Simulation summary

* tetragonal Co₂AuSn in P4/mmm, no. 123: SCAN magnetic moment 0.71 μ_B/atom
* tetragonal Ti₄MnPd₃ in P4/mmm, no. 123: DFT (PBEsol) atomic volume 14.5 A^3/atom
* orthorhombic ZrPtSi in Pnma, no. 62, uniaxially strained by +3.6% along [100]: MACE-MPA-0 (machine-learned potential) energy relative to the unstrained structure 12.16 meV/atom, σ_uniaxial (tensile > 0) 6.356 GPa
* tetragonal AlGaSnBi₂ in P4₂/mmc, no. 131: AM05 enthalpy of formation 0.13 eV atom⁻¹
* LiMgIr4Sn4 in Pmm2, -0.75% biaxial strain in the (001) plane: DFT (r2SCAN) a-axis lattice constant 4.302 Å, b 4.387 Å, unit cell dimension c 9.744 Å, ρ 11.51 g/cm³, average nearest-neighbour interatomic distance 2.668 Å, minimum first-shell coordination distance d_min of Mg 2.743 Å
* tetragonal Sr₄Ti₃O₁₀ in I4/mmm, no. 139, pressure: 3 GPa: DFT (r2SCAN) a-axis lattice constant 3.888 Å, unit cell dimension c 28.03 Å, ρ 5.126 g/cm³, average nearest-neighbour interatomic distance 2.099 Å, minimum first-shell coordination distance d_min of Sr 2.460 Å, maximum distance from Sr to its first-shell neighbors 2.768 Å; vs experiment: Sr4Ti3O10 (Ruddlesden-Popper, I4/mmm) at ambient pressure: a = 3.9, c = 28.1 Å
* triclinic Si₂₀H₄₆N₂O₂Zn₂ in P-1, no. 2: rVV10 average electron effective mass 1.21 m_0
* monoclinic Ti₅Co₂ in C2/c, no. 15: HSEsol atomic volume 14.7 A^3/atom
* monoclinic SnCd₅SeTe₅ in Cm, no. 8: DFT (r2SCAN) electronic DOS in a window of about ±0.4 eV centered on the Fermi energy 0.210 states/eV per atom
* rhombohedral Li₇TaO₆ in R3, no. 146: GW (G0W0@r2SCAN) calculated minimum direct energy gap 7.284 eV
* tetragonal CrNi₂Ga in P4/mmm, no. 123: DFT-LDA calculated Eg 0.00 eV
* tetragonal PbHfO₃ in I4/m, no. 87, pressure: 5 GPa: GW (G0W0@r2SCAN) calculated minimum direct energy gap 3.183 eV; vs experiment: PbHfO3 (perovskite, Pbam) at ambient pressure: band gap 3.4 eV (optical measurement)